Simulation summary

Na2La2Ti3O10 (I4/mmm) by r²SCAN → average volume per atom 12.4 Å3/atom; vs measured: volume 12.36 Å³/atom (diffraction)
RbLiZrF6 (Cmcm) by HSE06 → calculated minimum vertical gap between the valence and conduction bands 8.96 eV
CaNi3Mn4O12 (Im-3) by r²SCAN+U → crystallographic density D_x 5.53 g/cc, energy above the lowest-energy combination of other phases 94 meV per atom
ArOs2O6 (Fd-3m) by r²SCAN+rVV10 → max. atomic moment 0.53 μ_B, μ_0M_s 0.00 T, absolute spin polarisation at the Fermi level 0.0 %, energetic preference for ferromagnetism over the lowest-lying alternative ordering -31 meV per magnetic atom
NiAs-type nickel monosulfide, double counting: following, kelvin: 600 by PBEsol+DMFT at 600 K → share of the density of states projected onto magnetic ions at the poorer edge of that gap 0.0 %
mercury(II) oxide (HgO) (Ama2) by rev-vdW-DF2 → average volume per atom 17.4 Å3/atom; vs measured: HgO (Imm2): volume 16.13 Å³/atom (diffraction)
Cs3NiO2(O2)2 (P-1) by r²SCAN+U → crystallographic density D_x 4.06 g/cc, energy above the lowest-energy combination of other phases 10 meV per atom
Rb3GdF6 (P-3m1) by r²SCAN → E_f -3.50 eV per atom